Calculated properties

formula	space group	system	theory	result	experiment
ordered Sc0.125Al0.875N	Cm	(0 0 1) facet	DFT (r2SCAN)	γ_surf 2.05 J/m^2	-
NbNiIr	Pnma	(2 0 1) facet, spin-restricted	DFT (r2SCAN)	γ_surf 2.51 J/m^2	-
Cu4SiS5	I-4	(1 1 0) facet	DFT (r2SCAN)	γ_surf 0.58 J/m^2	-
ScGaO3	C2/m	-	DFT (r2SCAN)	mean atomic volume 11.8 Å³ per atom	-
Cs8Rb3O4	P-3m1	-	DFT (r2SCAN)	absolute reflectance anisotropy between polarizations at 633 nm 5 points	-
Fe7TaO12	Cc	-	DFT (r2SCAN)	largest local moment 3.73 μB; saturation magnetization 0.00 T; min(E_non-FM) − EFM -188 meV per magnetic atom	-
beta-germanium diselenide	P2_1/c	-	HSE06+D3	E_f -0.28 eV atom⁻¹	formation enthalpy -102 kJ/mol (by combustion calorimetry in fluorine)
Na6LaSb3	Immm	-	hybrid DFT (HSE06)	net spin moment 0.00 μB per atom	-
BeSiO3	Ibam	-	DFT (r2SCAN)	net spin moment 0.00 μB per atom	-
CuSi4O8N2Cl	P2_1/m	-	hybrid DFT (HSE06)	theoretical minimum vertical gap between the valence and conduction bands 3.37 eV	-
ordered CsW3Br1.5Cl5.5	P31c	-	DFT (r2SCAN)	E_f -1.13 eV atom⁻¹	-
BeHfSe2	P6_3mc	-	r2SCAN+rVV10	theoretical band gap 0.56 eV	-